## LiSi [Immm]
GGA-PBEsol results
cell volume per atom: 17.8 Å3/atom
experiment: LiSi (I41/a): volume = 15.70 Å³/atom (293 K, diffraction)

## Hf₆ZrC₇ [R3̄m]
SevenNet-0 (machine-learned potential) results
cell volume per atom: 12.7 Å3/atom

## B1 lithium chloride, at 4.5 GPa
DFT-LDA results
cell volume per atom: 14.0 Å3/atom
experiment: LiCl (Fm-3m) at ambient pressure: volume = 17.00 Å³/atom (diffraction)

## tungsten(VI) oxide (WO₃) [P4/nmm]
GGA-PBE results
cell volume per atom: 14.3 Å3/atom
experiment: volume = 13.83 Å³/atom (diffraction)

## Ni4AuCuSn2 [Amm2], -0.5% uniaxial strain along [100]
GGA-PBEsol results
cell volume per atom: 13.6 Å3/atom

## ZrO2 [Pca21]
GGA-PBEsol results
cell volume per atom: 11.2 Å3/atom
experiment: volume = 11.28 Å³/atom (diffraction)

## Hg₂ZnTe₃ [Imm2], uniaxial strain ∥ [100]: -2.25%
r²SCAN results
cell volume per atom: 32.7 Å3/atom

## Ta₂NbC₃ [P6̄2m]
GGA-PBEsol results
cell volume per atom: 11.9 Å3/atom